Simulation summary

compound & space group & method & remark & result & experiment \\
\hline
cubic barium fluoride & - & r2SCAN0 & without LO-TO splitting & top optical phonon 246 cm-1 & highest zone-centre phonon = 240.9 cm⁻¹ (fluorite, single crystal, 300 K, Raman spectroscopy) \\
demicheleite-(Cl) (bismuth sulfide chloride) & - & HSEsol & - & calculated band gap 2.55 eV & band gap = 1.9 eV (powder) \\
Tl$_{2}$S (thallous sulfide) & R3, no. 146 & r2SCANh & - & calculated band gap 1.48 eV & band gap = 1.12 eV (anti-CdI2-type superstructure, optical absorption) \\
half-Heusler titanium nickel tin & F$\bar{4}$3m, no. 216 & PBE & - & volume 17.6 Å³/atom & volume = 17.47 Å³/atom (diffraction) \\
B1 lead sulphide & - & r2SCAN & - & longitudinal speed of sound 3.67 km/s; transverse speed of sound 2.08 km/s; Debye temperature 223 K & longitudinal speed of sound = 3450 m/s (300 K, ultrasonic pulse-echo), transverse speed of sound = 1910 m/s, or 1.91 km/s (NaCl type), Debye temperature = 227 K (200 K, calorimetric) \\
BaMn$_{2}$As$_{2}$ (barium manganese arsenide) & I4/mmm, no. 139 & vdW-DF-cx & - & spin moment of Mn 3.23 μB & ordered moment = 3.9 μB (ThCr2Si2 type, for Mn) \\
C14 YOs$_{2}$ & - & r2SCAN & - & spin moment of Os 0.00 μB & - \\
L12 CoPt$_{3}$ & - & r2SCAN+rVV10 & - & net moment 0.77 μB/atom & saturation moment per atom = 0.61 μB \\
Ca2CuO3 & Immm & HSEsol & - & volume 12.1 Å³/atom & volume = 12.56 Å³/atom (diffraction) \\
layered LiVO$_{2}$ & R$\bar{3}$m, no. 166 & r2SCAN+D3 & - & lattice constant a 2.874 Å; lattice constant c 14.460 Å & a = 2.841, c = 14.75 Å (layered) \\
Ba$_{2}$YInTe$_{5}$ & Cmc2$_{1}$, no. 36 & r2SCAN & - & lattice constant a 4.573 Å; lattice constant b 20.532 Å; lattice constant c 14.333 Å & a = 4.514, b = 20.087, c = 14.093 Å (153 K, diffraction, on the paper's own axes) \\
Fe2P-type palladium silicide & - & PBE0 & - & volume 14.0 Å³/atom & volume = 13.94 Å³/atom (diffraction) \\